MgIn2GeO6 in P-6m2, no. 187; PET-OMAD-S+D3(BJ) (machine-learned potential); volume: 11.7 Å³ per atom
Li2AgBi in F-43m, no. 216, +1% [001] uniaxial strain; DFT (r2SCAN); calculated band gap: 0.00 eV
RuCo2PtSi8 in P4/mmm; DFT (PBEsol); volume: 13.8 Å³ per atom
SnSSe in P6_3mc, no. 186; PBE0@PBE; calculated smallest direct gap: 2.298 eV
lutetium tantalate in P-4m2, no. 115; rSCAN; volume: 11.1 Å³ per atom; vs lab value: LuTaO4 (P2/c): volume 11.92 Å³/atom (diffraction)
SbGaAs2 in P3m1, no. 156; PBE+D3(BJ); volume: 27.8 Å³ per atom
TaN in P63/mmc, on the lattice of MoN; WC (remark: doubtful); mean Fermi velocity: 4.930 10⁵ m/s
Mg2STe in P3m1, no. 156; DFT (PBEsol); calculated smallest direct gap: 1.427 eV